## Ba2ZrTiO6 (space group P4mm)
PBE results
calculated band gap: 1.77 eV
expt.: Ba2ZrTiO6 (alloy, Pm-3m): band gap 3.3 eV (diffuse reflectance)

## VNbO<sub>4</sub> (space group Cm)
r2SCAN results
remark: doubtful: it includes the strain energy of another functional's geometry
formation energy: -2.69 eV per atom

## MnFe<sub>5</sub>Co (space group Cm)
MEAM (force field) results
shear modulus (Hill average): 78.57 GPa
Young's modulus (Hill average): 205.0 GPa

## GeSiN<sub>2</sub>O (space group Cc), 43% unlike-species pairs, Cc ordering
PBEsol results
density: 3.723 g/cm³
mean distance to the nearest neighbour: 1.709 Å
lattice constant a: 11.47 Å
lattice constant b: 9.167 Å
lattice constant c: 5.636 Å
β of the conventional cell: 119.4 °

## ordered Ga<sub>0.8</sub>Al<sub>0.2</sub>As (space group Imm2), -2.25% strain applied along the [100] axis
GFN1-xTB (tight binding) results
volume: 23.3 Å³ per atom

## NbCo<sub>2</sub>Cu (space group P3m1)
PBEsol results
magnetic moment: 0.74 μB per atom

## ferroselite (iron diselenide), -1.2% strain applied along the [010] axis
LDA results
remark: doubtful
volume: 15.6 Å³ per atom
expt.: unstrained FeSe2 (Pnnm): volume 16.48 Å³/atom (50 K, diffraction)

## ordered Cd<sub>0.25</sub>Zn<sub>0.75</sub>O (space group Amm2), in the MgZn<sub>3</sub>O<sub>4</sub> lattice
PBEsol results
hole mass (harmonic mean over directions): 0.223 m_e

## TaNb (space group Pm-3m), on the lattice of TaW
MACE-MPA-0 (machine-learned potential) results
bulk modulus: 271 GPa

## TaNbCN (space group R3m), +3% biaxial strain in the (11-20) plane, other dimensions held
PET-OMat-S (machine-learned potential) results
energy relative to the unstrained cell: 38.84 meV/atom
mean in-plane stress, positive in tension: 16.98 GPa

## Mo<sub>2</sub>SSe<sub>2</sub>Te (space group Pm)
r2SCAN+D3(BJ) results
lattice constant a: 5.746 Å
lattice constant b: 3.324 Å
lattice constant c: 13.19 Å
density: 6.717 g/cm³
mean distance to the nearest neighbour: 2.519 Å
β of the conventional cell: 90.01 °

## TaNb2VN4 (space group R3m), at 1.5 GPa
PBE results
volume: 10.3 Å³ per atom